Simulation summary

r²SCAN predicts that the sodium indium phosphide Na3InP2 in Ibam, orthorhombic has a m_h* (harmonic average over directions) of 0.475 m_0.
r²SCAN predicts that the Ni-Sn compound NiSn in P63/mmc, hexagonal (under uniaxial strain of +1.5% in the [0001] direction, other dimensions fixed) has a mean nearest-neighbour (NN) spacing of 2.586 Å, a shortest Sn–neighbor distance in the first coordination shell of 2.613 Å and a longest Sn bond length in the first coordination shell of 2.613 Å.
PBEsol gives sodium gallate in R-3m, rhombohedral (remark: doubtful) a c lattice constant of 18.70 Å.
HSE12s predicts that the Mo-Co compound MoCo in P4/mmm, tetragonal (in the unit cell of MoIr) (remark: without LO-TO splitting) has a highest Γ-point phonon frequency of 241 cm⁻¹.
PBEsol predicts that LaCo2SnSi in I4mm has a DOS near E_F (about ±0.2 eV) of 0.769 states/eV per atom, a G_H of 58.92 GPa, a VRH-averaged elastic modulus E of 150.8 GPa, an elastic modulus C11 of 191.0 GPa, an elastic modulus C12 of 78.60 GPa and an elastic modulus C13 of 91.62 GPa.
HSE06 gives CaReF6 in R-3m (on the lattice of SrReF6) a magnetic moment of 0.38 μ_B/atom.
LAK predicts that the zirconium molybdenum nitride ZrMo2N in P4/nmm, tetragonal (remark: doubtful: it includes the strain energy of another functional's geometry) has a formation energy from the elements of -0.89 eV atom⁻¹.
rVV10 predicts that Mg2Al2S3Te2 in P-3m1, trigonal (at a pressure of 4.5 GPa) has a lowest optical phonon frequency at Γ (imaginary shown as negative) of 39.66 cm⁻¹.
PBEsol predicts that Ca2Sn4SeS5 in Cmmm, orthorhombic has a formation energy from the elements of -1.02 eV atom⁻¹.
PBEsol predicts that LiScAuAl in F-43m has an electron effective mass of 0.83 m_0.
r²SCAN gives ReNb2S2Se4 in P3m1, trigonal (remark: doubtful: it includes the strain energy of another functional's geometry) a formation energy from the elements of -0.69 eV atom⁻¹.
r²SCAN gives epsilon-titanium monoxide (+4.5% biaxial strain in (0001), no Poisson relaxation) a DOS near E_F (about ±0.2 eV) of 0.138 states/eV per atom, an energy difference ΔE with respect to the unstrained lattice of 64.97 meV atom⁻¹ and a mean in-plane stress σ_∥ (positive = tensile) of 20.42 GPa.
PBEsol predicts that ilmenite cadmium metastannate in R-3, rhombohedral (remark: without LO-TO splitting) has a highest Γ-point phonon frequency of 596 cm⁻¹.
LDA predicts that the Ta-Zn-Al compound TaZn2Al in P4/mmm, tetragonal (remark: doubtful) has an average v_F of 7.072 10⁵ m/s.
rSCAN predicts that SbTeSe in C2/m, monoclinic (remark: doubtful: it includes the strain energy of another functional's geometry) has a formation energy from the elements of -0.15 eV atom⁻¹.
HSE06 gives the copper cobalt palladium arsenide CuCoPd2As2 in P-4m2, tetragonal a V/N of 14.8 A^3/atom.
SCAN gives Zr2MgAl in Pmmm (on the lattice of Zr2ZnAl) a calculated electronic band gap of 0.00 eV.
r²SCAN gives Ga2At3 in I41/amd (+1.5% biaxial strain in the (110) plane) (remark: doubtful) a longest At bond length in the first coordination shell of 3.521 Å.
PBEsol gives B2 NiMn in Pm-3m a V/N of 11.9 A^3/atom. In the lab, NiMn (Pm-3m) shows a volume of 13.23 Å³/atom (diffraction).
MACE-MPA-0 (machine-learned potential) gives the cadmium mercury zinc telluride Cd4HgZnTe6 in P3m1, trigonal (remark: without LO-TO splitting) a highest Γ-point phonon frequency of 160 cm⁻¹.
BLYP predicts that the Ti-Cr compound TiCr5 in C2/m, monoclinic has a V/N of 12.6 A^3/atom.
HSE06+BSE predicts that InAl2N3 in I-4m2 (+1.5% uniaxial strain along [110]) has a real part of the complex refractive index at 589 nm with excitonic effects of 2.487.
HSE06 predicts that In4BAs5 in I-4, tetragonal has a formation energy from the elements of -0.23 eV atom⁻¹.
AM05 gives cubic perovskite BaNbO3 a lowest optical phonon frequency at Γ (imaginary shown as negative) of 130.0 cm⁻¹.